KIn(TeO3)2 [Pnma] by DFT-PBE → volume per atom 17.5 A^3/atom; vs expt.: volume = 16.01 Å³/atom (298 K, diffraction)
AuCu3-type LuPt3 by DFT (LDA) → ΔEf -1.08 eV/atom
defect chalcopyrite HgIn2Te4 [No. 82] by r2SCAN+rVV10 → unit-cell parameter a 6.284 angstrom, c 12.457 angstrom; vs expt.: a = 6.186, c = 12.37 Å (defect chalcopyrite, 298 K, structure assignment marked uncertain)
calcite-type MgCO3 by BLYP → total (electronic + ionic) dielectric constant 7.4; vs expt.: static permittivity = 8.1 (291 K, at 200 kHz)
Cs4Ge(P2Se6)2 [Pca21] by AM05 (remark: it relaxed far from the starting structure) → volume per atom 35.5 A^3/atom; vs expt.: volume = 32.01 Å³/atom (293 K, diffraction)
Ca4Al6WO16 [I-43m] by optB86b-vdW → unit-cell parameter a 9.386 angstrom; vs expt.: a = 9.29 Å (diffraction)
K2ReH9 [P-62m] by vdW-DF-cx → calculated band gap Eg 5.17 eV
α-FeP4 [P21/c] by r2SCAN+rVV10 → cohesive energy 4.19 eV/atom